crystal, space group, system, functional, remark, result, expt.
AlBN₂, "R3m, rhombohedral", -, WC, -, mh* (harmonic average over directions) 0.671 m0, -
ScGaO3, C2/m, on the lattice of GdGaO3, DFT-PBEsol, -, average nearest-neighbor distance 1.988 Å; average nearest-neighbor distance at the 7-coordinate Sc site 2.294 Å, -
monoclinic ZrO₂, -, -, rigid-ion Morse (force field), -, average volume per atom 11.8 Å3/atom, volume 11.72 Å³/atom (diffraction)
InI, "Cmcm, orthorhombic", -, GW (G0W0@PBE), -, computed lowest direct band-gap energy E_dir 1.611 eV, -
B20 CoSi, P213, -4.5% biaxial strain in the (001) plane, PET-OMat-S+D3(BJ) (machine-learned potential), without LO-TO splitting, highest Γ-point phonon frequency 519 cm^-1, "unstrained CoSi (B20 cubic, P213): highest zone-centre phonon 423.4 cm⁻¹ (single crystal, 40 K, inelastic neutron scattering)"
monoclinic InSe, -, at p = 1 GPa, PBE+D3(BJ), doubtful: the gap is so narrow that the bands may be inverted, mh* (harmonic average over directions) 0.208 m0, "InSe (γ, R3m) at ambient pressure: hole mass 0.73 m_e (in the basal plane, photoluminescence)"
Hf₃CoNiSi₃, "Amm2, orthorhombic", -, SevenNet-0 (machine-learned potential), -, isotropic shear modulus μ (Hill approximation) 45.98 GPa; Young's modulus (Voigt–Reuss–Hill average) 126.6 GPa, -
Tl2Ti3VO9, C2/m, -, PBE+U, -, "computed k-mesh bandgap (can be wider than the actual bandgap, values under 0.1 eV given as 0) 1.92 eV", -